{"formula": "MnAu₅Al", "sg": "P4/mmm", "case": "rhenium substituting for manganese, 1 in 4", "xc": "DFT-r2SCAN", "substitutional energy [eV]": 3.7}
{"formula": "Ga₂Al₂NP₃", "sg": "R3m", "case": "neutral phosphorus on the nitrogen site, 32-atom cell", "xc": "r2SCAN+D3(BJ)", "theoretical electronic gap between occupied and empty levels [eV]": 0.096}
{"formula": "MnSeTe", "sg": "P3m1", "xc": "SCAN+rVV10", "magnetization M [μB/atom]": 1.0}
{"formula": "WAl₁₂", "sg": "Im3̄", "case": "lead substituting for aluminum, 1 in 24", "xc": "r2SCAN+SOC", "electronic density of states near the Fermi level (within about 0.4 eV) [states/eV per atom]": 0.300}
{"formula": "RbHgBr₃(001) slab", "sg": "C2/m", "case": "20.4 Å film", "xc": "DFT (LDA)", "electron affinity [eV]": 4.0}
{"formula": "MgH6Cu3O6Cl2", "sg": "P-3m1", "case": "F substituting for O, 1 in 18", "xc": "DFT-HSE06", "substitutional energy [eV]": 0.2}
{"formula": "GaTaO₄", "sg": "I4₁md", "case": "hafnium substituting for tantalum, 1 in 8", "measured": "undoped GaTaO4 (P2/c): band gap = 4.61 eV (powder, diffuse reflectance)", "xc": "r2SCAN+D3(BJ)", "theoretical maximum gap around the Fermi energy [eV]": 3.022, "theoretical electronic gap between occupied and empty levels [eV]": 0.000}
{"formula": "Co₂Sb₃", "sg": "R3̄c", "case": "neutral interstitial nitrogen, 30-atom cell", "xc": "DFT (LDA)", "remark": "doubtful: the average over energy may be far from the value at the Fermi level itself, and can even change the other way", "electronic density of states near the Fermi level (within about 0.4 eV) [states/eV per atom]": 0.677}
{"formula": "CsCaCO₃F", "sg": "P6̄2m", "case": "germanium substituting for carbon (site 2 of 2), 1 in 6", "xc": "DFT-HSE06", "theoretical maximum gap around the Fermi energy [eV]": 5.340, "theoretical electronic gap between occupied and empty levels [eV]": 5.340}
{"formula": "TaIr₄Al₅(101) slab", "sg": "P4/mmm", "case": "8.7 Å film", "xc": "DFT-r2SCAN", "work function φ [eV]": 4.2}
{"formula": "Cu4ZnCdGe2S2Se6", "sg": "Cm", "xc": "DFT-r2SCAN", "remark": "doubtful: the gap is so narrow that the bands may be inverted", "m_h* (harmonic average over directions) [m0]": 0.177}
{"formula": "CrRh₂Te₄(001) slab", "sg": "C2/m", "case": "11.8 Å film", "xc": "DFT-PBEsol", "work function φ [eV]": 4.8}
{"formula": "Fe₂Co₃Pt₅", "sg": "P4/mmm", "xc": "DFT-PBEsol", "a-axis lattice constant [angstrom]": 2.671, "lattice constant c [angstrom]": 18.43}
{"formula": "TaFePd₁₄", "sg": "P4/mmm", "xc": "HSE03", "electronic density of states near the Fermi level (within about 0.4 eV) [states/eV per atom]": 0.602, "spin polarization around the Fermi energy [%]": -27.44, "maximum local spin moment [μ_B]": 3.847}
{"formula": "wurtzite-derived Mg₂PN₃", "case": "indium substituting for magnesium, 1 in 16", "measured": "undoped Mg2PN3 (Cmc21): band gap = 5.0 eV (powder, diffuse reflectance)", "xc": "GW (G₀W₀@r2SCAN)", "theoretical maximum gap around the Fermi energy [eV]": 2.516, "theoretical electronic gap between occupied and empty levels [eV]": 1.395}
{"formula": "Y₂Sc₂AlN₅(100) slab", "sg": "C2/m", "case": "14.1 Å film", "xc": "DFT-HSE06", "electron affinity [eV]": 2.6}